DFT results

Compound, Symmetry, System, measured, Method, Remark, Result
Sb₂Se₂Te, -, "atomically thin sheet, parallel-stacked bilayer, Se on top of Se", -, LDA, -, electron affinity 4.87 eV
TiS2, -, "sheet, two layers, turned 180°, S over S", -, SCAN, -, electron affinity 5.92 eV
CdCl₂ (cadmium chloride), -, "atomically thin sheet, double layer, interlayer rotation 180°, Cl at the Cd top site", -, r²SCAN, -, electron affinity 3.89 eV
As₂Ge₂P₂PbSn, "Cm, No. 8", "(1,1) superlattice", -, PBEsol, -, ρ 6.656 g cm⁻³; average nearest-neighbour interatomic distance 2.556 Å; length of lattice vector a 7.030 Å; b-axis lattice constant 3.748 Å; lattice parameter c 12.99 Å; lattice angle β of the conventional cell 95.10 °
STaTe, -, atomically thin sheet, -, r²SCAN, -, DOS near EF (about ±0.2 eV) 0.726 states/eV per atom
CsKSn2P2, P3m1, 2 + 2 superlattice, -, LAK, -, mh* (harmonic average over directions) 0.450 m_0
La2MnCoSi2, P-4m2, -, -, PBE, doubtful: it includes the strain energy of another functional's geometry, E_f -0.56 eV atom⁻¹
BaCdBiF, P4/nmm, -, -, PBE, -, theoretical bandgap 0.20 eV
GeSn₃, "P-4m2, No. 115", -, -, PBEsol, -, DOS near EF (about ±0.4 eV) 0.110 states/eV per atom
C (carbon), -, atomically thin sheet, -, rev-vdW-DF2, -, length of lattice vector a 2.465 Å; average nearest-neighbour interatomic distance 1.423 Å; out-of-plane distance between the outermost atoms 0.000 Å
RbAu3PBr, P3m1, -, -, PBEsol, -, volume 28.2 Å^3/atom
LaYGe4, P6/mmm, 2 + 2 superlattice, -, PET-OMat-S (machine-learned potential), -, E_f -0.58 eV atom⁻¹
C₂NbSi, "P6₃mc, No. 186", -, -, PET-OMAD-S (machine-learned potential), -, volume 12.2 Å^3/atom
CHfNZr, "P-6m2, No. 187", "(4,4) superlattice", -, r²SCAN, -, DOS near EF (about ±0.4 eV) 0.230 states/eV per atom
C₂N₂Nb₂TaV, "Pm, No. 6", "(1,1) superlattice", -, revPBE, -, DOS near EF (about ±0.4 eV) 0.562 states/eV per atom
SSnTe, -, "atomically thin sheet, 2L, parallel, top-layer Te over bottom-layer S", -, r2SCAN+rVV10, -, DOS near EF (about ±0.2 eV) 0.302 states/eV per atom; interlayer binding energy of the bilayer 0.172 J m-2
AlCdInS₄, -, atomically thin sheet, -, PBE+D3(BJ), -, E_f -0.76 eV atom⁻¹
SSeZn₂, "Pmn2₁, No. 31", -, -, PBEsol, -, ρ 4.846 g cm⁻³; average nearest-neighbour interatomic distance 2.347 Å; length of lattice vector a 3.875 Å; b-axis lattice constant 6.721 Å; lattice parameter c 6.362 Å; average distance between S and its 4 nearest neighbours 2.336 Å
CoPt, "P4/nmm, No. 129", "(2,2) superlattice", CoPt (P4/mmm): volume 13.34 Å³/atom (diffraction), PBE, -, volume 13.5 Å^3/atom
CaC2-type barium peroxide, -, -, -, rSCAN, -, theoretical bandgap 2.66 eV
AlGaN₄Sc₂, "P3m1, No. 156", "(1,1) superlattice", -, PBEsol, -, E_f -1.34 eV atom⁻¹
NiPtAg2Cu4, P4/mmm, 1 + 1 superlattice, -, PBEsol, -, E_f 0.05 eV atom⁻¹
Cl₆KTeTl, "R-3m, No. 166", "(2,2) superlattice", -, PBE, -, theoretical bandgap 2.24 eV
WTe₂ (tungsten ditelluride), -, "atomically thin sheet, parallel-stacked bilayer, Te on top of Te", -, PBE, -, theoretical bandgap 1.10 eV